Computed values

Experiment gives Rb3Mo2Cl9 (P63/mmc) a volume of 27.00 Å³/atom (diffraction). r²SCAN+U+rVV10 gives Rb3Mo2Cl9 [P63/mmc] a V/N of 27.2 Å3/atom.

r²SCAN+rVV10 shifted to the HSE06 gap predicts that CsK3Na2Sb2 [P3m1] has a n⊥c (λ = 589 nm) of 3.61 and a refractive index along the c axis at 589 nm of 3.28.